| compound | space group | system | theory | remark | calculated bandgap energy [eV] | measured |
|---|---|---|---|---|---|---|
| inverse spinel Fe2MgO4 | Imma | structure optimized with r2SCAN+U | G0W0@HSE06 | - | 3.63 | - |
| half-Heusler SnNiHf | F-43m | - | r2SCAN+rVV10, corrected for spin-orbit coupling | - | 0.44 | band gap = 0.22 eV (half-Heusler, approximate, undoped) |
| rock-salt EuS | - | - | HSEsol | - | 0.40 | optical gap = 1.65 eV (rock salt, 4f-5d transition) |
| defect chalcopyrite Ga2ZnSe4 | - | at the r2SCAN geometry | CAM-B3LYP | - | 4.98 | band gap = 2.2 eV (defect chalcopyrite, 298 K, approximate) |
| Ta4Na2O11 | R-3c | at the r2SCAN geometry | DD-RSH-CAM with spin-orbit coupling | - | 6.07 | band gap = 4.1 eV (powder, UV-vis diffuse reflectance) |
| AlBr3 | P2_1/c | - | r2SCAN+D4 | - | 4.69 | - |
| half-Heusler CoTiSb | - | - | HSE06+D3 | - | 1.52 | - |
| ZnBa2Si2O7 | C2/c | - | DFT-HSE06 | - | 5.89 | - |
| SiI4 | Pa-3 | - | LAK | - | 3.23 | - |
| merenskyite (PdTe2) | - | after r2SCAN+rVV10 structural relaxation | PBEsol+DMFT at 600 K with a fixed double counting, paramagnetic | - | 0.00 | band gap = 0 eV (a metal, no gap) |
| BiTeI | P3m1 | after r2SCAN+rVV10 structural relaxation | HISS | - | 1.86 | band gap = 0.38 eV |
| Mo2FeBi3O12 | C2/c | - | DFT-HSE06 | - | 3.64 | - |
| PbO | P4/nmm | - | HSEsol | - | 2.02 | band gap = 1.9 eV (litharge (α, tetragonal)) |
| CaMgSi | Pnma | - | B3LYP | - | 0.87 | band gap = 0.26 eV (photoemission) |
| K3Ta2AsS11 | Cc | on the r2SCAN structure | G0W0@r2SCAN, plus r2SCAN's shift by spin-orbit coupling | - | 3.30 | optical gap = 2.21 eV (powder, electronic absorption spectroscopy) |
| TiOBr | Pmmn | on the r2SCAN+U+rVV10 structure | r2SCAN+DMFT on the frontier bands at 600 K, paramagnetic | - | 2.20 | band gap = 1.65 eV |
| CuHg(SeO3)2 | P21/c | - | AM05 | it relaxed far from the starting structure | 0.80 | - |
| delafossite InAgO2 | R-3m | at the r2SCAN geometry | evGW0 | - | 2.05 | band gap = 1.9 eV (α, delafossite) |
| VNaSi2O6 | C2/c | - | MS2 | - | 1.33 | - |
| KSb5S8 | Pc | after r2SCAN+rVV10 structural relaxation | HISS | - | 2.47 | optical gap = 1.82 eV (crystalline) |
| Sr2AlNbO6 | Fm-3m | - | r2SCAN+D4 | - | 3.51 | - |
| Sn2Ta2O7 | Fd-3m | on the r2SCAN structure | DFT-HSE06 | - | 2.31 | - |
| CrS | C2/c | - | BLYP | - | 0.19 | - |
| Zr2Ba3S7 | P4_2/mnm | after r2SCAN+rVV10 structural relaxation | r2SCAN0 | - | 2.48 | band gap = 1.28 eV (single crystal, 295 K, photoluminescence peak) |